RPBE predicts that rock-salt InP (Fm-3m) has an E_f of 0.02 eV/atom. Measurements on InP (F-43m) find a formation enthalpy of -88.7 kJ/mol, or -0.46 eV/atom (298 K).
DFT (PBEsol) gives AlAs3Ga3P (No. 6) an average nearest-neighbor distance at the 4-coordinate Ga site of 2.429 angstrom.
DFT (PBEsol) gives B2CS (R3m) an atomic volume of 8.9 A^3/atom.
hybrid DFT (HSE06) gives CGeSi2 (No. 187) (under 8 GPa) a calculated band gap of 0.00 eV.
DFT-LDA gives Co6HfSi6Zr2 (No. 12) (+1.5% [100] uniaxial strain) a calculated band gap of 0.00 eV.
DFT (PBE) gives InLiO2 (No. 123) a lowest zone-centre optic mode frequency (negative when imaginary) of -396.3 1/cm.
DFT (PBEsol) gives TbCo2Ni3 (Cmmm) (+1% biaxial strain in the (100) plane) an a of 4.653 angstrom, a b lattice parameter of 8.528 angstrom, a c of 3.959 angstrom, a mass per unit volume of 9.574 g/cm^3, a mean nearest-neighbour distance of 2.436 angstrom and a minimum first-shell coordination distance d_min of Tb of 2.738 angstrom.
mBJ gives Mg2ZnO3 (P-3m1) (+3% uniaxial strain along [0001]) an average electron effective mass of 0.40 m₀.
DFT (PBE) predicts that BaMnSb2 (No. 139) ((001) plane strained biaxially by +1.2%) (remark: not the ground state) has an a of 4.537 angstrom, a mass per unit volume of 5.804 g/cm^3 and a mean nearest-neighbour distance of 3.076 angstrom. As measured, unstrained BaMnSb2 (I4/mmm) has a = 4.53, c = 24.34 Å (diffraction).
DFT (PBE) gives In3O6Sc (No. 146) (shear strain of +1.5% between the [1-100] and [11-20] directions) a strain-induced change in total energy of 0.588 meV atom⁻¹ and a tangential stress of 0.978 GPa.
DFT (PBEsol) gives Al2MgO6Zr (No. 155) a calculated band gap of 3.76 eV.
hybrid DFT (HSE06) predicts that AsF6Li (No. 148) has a calculated direct band gap of 7.561 eV.